Calculated properties

- V2NbTaO10 [Amm2, orthorhombic], +1% equibiaxial strain in (001): PW91 calculated E_g 1.50 eV
- Pb2ScNbO6 [Pmm2]: WC calculated E_g 2.23 eV; vs measured: Pb2ScNbO6 (alloy, Pm-3m): band gap = 3.2 eV (optical absorption edge)
- cubic WO3, uniaxial strain ε = -1% along [001]: HSE06@PBE calculated E_g 2.15 eV; vs measured: unstrained WO3 (monoclinic, P21/c): band gap = 2.79 eV (powder, sheet-like crystals with predominant {002} facets)
- AuLi3Br4 [I4/mmm, tetragonal]: PW91 calculated E_g 0.00 eV
- Al3BP3Sb [P3m1, trigonal]: PBEsol calculated E_g 0.00 eV
- NbWO5 [Pmmm]: HSE06 calculated E_g 0.00 eV
- ordered AlAs0.5Sb0.5 [P3m1, trigonal], under uniaxial strain of +2% in the [1-100] direction, other dimensions fixed: LDA calculated E_g 0.31 eV
- ordered W0.5Mo0.5Te2, nanosheet: PBE calculated E_g 1.16 eV
- In2Ni3Sb2 [Cm, monoclinic], +3% equibiaxial strain in (010): r2SCAN calculated E_g 0.00 eV
- Sb2Te2ClI [P3m1, trigonal]: HSE06 calculated E_g 0.96 eV
- NbWVSi6 [Fmm2]: PBEsol calculated E_g 0.00 eV
- hexagonal Ni2In [P63/mmc], at 10 GPa: vdW-DF-cx calculated E_g 0.00 eV
- SnCsI2Br perovskite [P4/mmm, tetragonal], under uniaxial strain of +1.5% in the [100] direction, other dimensions fixed: PBE+D3 calculated E_g 0.15 eV; vs measured: unstrained SnCsI2Br (phase not stated): optical gap = 1.37 eV (Tauc plot)
- wurtzite GaSb [P63mc], on the lattice of AlSb: HSE06 calculated E_g 0.41 eV; vs measured: GaSb (P63mc): band gap = 0.84 eV (nanostructure, monochromated valence EELS onset)
- Al4Cu3Ni [P4/mmm, tetragonal], -0.75% equibiaxial strain in (110): PBE calculated E_g 0.00 eV
- Ca2SiCO6 [R32]: r2SCAN+D3(BJ) calculated E_g 4.33 eV